First-principles data

According to r²SCAN, Ni4CuIn (F-43m) (remark: without LO-TO splitting) has a top optical phonon of 395 cm-1.
According to GGA-PBEsol, MgVO3 (Cmcm) (-3% biaxial strain in the (010) plane) has a volume of 13.4 Å³/atom. Experiment gives unstrained MgVO3 (Cmmm) a volume of 13.88 Å³/atom (diffraction).
According to GGA-PBEsol, PdSn4 (Ccce) (+2% uniaxial strain along [100]) (remark: doubtful) has a density of states within about 0.2 eV of the Fermi level of 0.410 states/eV per atom.
At the GGA-PBEsol level, HfW2N3 (P2_1/m) shows an elastic Debye temperature of 480.6 K.
According to rVV10, CrAsS4 (C2/m) (started as C2/m (form 2)) has a volume of 19.2 Å³/atom.
According to HSE06+D3, SiGeSb2Se6 (R-3) (R-3 order with 100% unlike pairs) has a computed band gap of 0.99 eV.
At the TM level, Heusler TiCo2Al (Fm-3m) shows a density of states within about 0.2 eV of the Fermi level of 0.349 states/eV per atom, a mean Fermi velocity of 3.520 10⁵ m/s, a spin polarisation near the Fermi level of 99.88 % and a largest spin moment on one atom of 0.658 μB. In the lab, it shows an ordered moment of 0.35 μB (for Co).
At the LAK level, Sc2FeZn4Ge2 (I4/mmm) shows a density of states within about 0.2 eV of the Fermi level of 0.335 states/eV per atom, a spin polarisation near the Fermi level of -7.28 % and a largest spin moment on one atom of 2.688 μB.
According to GGA-PBEsol, Ag2GeSiTe4 (C2) has a volume of 31.1 Å³/atom.
According to rev-vdW-DF2, B2S2O9 (C2) (+0.5% biaxial strain in the (001) plane) (remark: doubtful) has a hole mass (harmonic mean over directions) of 2.780 m_e.
At the MS-PBEl level, Ba2Mo2NO5 (P4/mmm) shows a computed band gap of 0.00 eV.
At the GGA-PBEsol level, Zr6FeGaSn (P-6) (-3% biaxial strain in the (0001) plane, other dimensions held) shows a density of states within about 0.2 eV of the Fermi level of 1.092 states/eV per atom, an energy relative to the unstrained cell of 31.67 meV/atom and a mean in-plane stress, positive in tension of -8.901 GPa.
At the r²SCAN+D3(BJ) level, oxammite (C2H10N2O5) shows a lattice constant a of 7.962 Å, a lattice constant b of 10.29 Å, a lattice constant c of 3.646 Å, a density of 1.580 g/cm³ and a mean distance to the nearest neighbour of 1.097 Å. As measured, it has a = 8.027, b = 10.298, c = 3.816 Å (diffraction, on the paper's own axes).
At the SCAN level, MnO2 (manganese(IV) oxide) (Pnnm) (+1.5% biaxial strain in the (001) plane) shows a net moment of 0.00 μB/atom.
At the r²SCAN level, FrCs2Ag3Sb2 (R-3m) shows a mean electron mass of 0.41 m_e.
According to GLLB-SC, K2LiGaF6 (Fm-3m) (at 10 GPa) (remark: doubtful) has a hole mass (harmonic mean over directions) of 2.965 m_e.
According to AM05, Nb4GaC2P (P-6m2) has a density of states within about 0.2 eV of the Fermi level of 0.374 states/eV per atom.
At the r²SCAN-L level, Rh3Co (P6_3/mmc) (remark: doubtful: it includes the strain energy of another functional's geometry) shows an energy of formation of 0.05 eV/atom.
At the GGA-PBEsol level, V5CrFe4 (P4/mmm) (remark: doubtful: the run may have ended in a false, metastable or unconverged electronic or spin state) shows a density of states within about 0.2 eV of the Fermi level of 1.173 states/eV per atom, a spin polarisation near the Fermi level of 24.03 % and an orbital moment of the most magnetic element of 0.008 μB.
At the PET-OMat-S (machine-learned potential) level, CdZn4Se4Te (R3m) shows an energy of formation of -0.61 eV/atom.
According to r²SCAN, HfSn7B4N4 (Cm) has a density of states within about 0.4 eV of the Fermi level of 0.221 states/eV per atom.
According to LAK, Al2SSeTe (Cm) has a computed smallest direct gap of 1.967 eV.
According to PBEsol+D3(BJ), SbSe2 (C2/m) has a computed band gap of 0.62 eV.
At the r²SCAN+D3(BJ) level, CuSiO3 (copper(II) metasilicate) (Pmma) (remark: not the ground state) shows a lattice constant a of 8.612 Å, a lattice constant b of 2.832 Å, a lattice constant c of 4.597 Å, a density of 4.136 g/cm³, a mean distance to the nearest neighbour of 1.685 Å and a shortest distance from Si to its first shell of neighbours of 1.616 Å. As measured, it has a = 8.774, b = 2.833, c = 4.636 Å (orthorhombic, CuGeO3 type, powder, standard setting, X-ray diffraction, on the paper's own axes).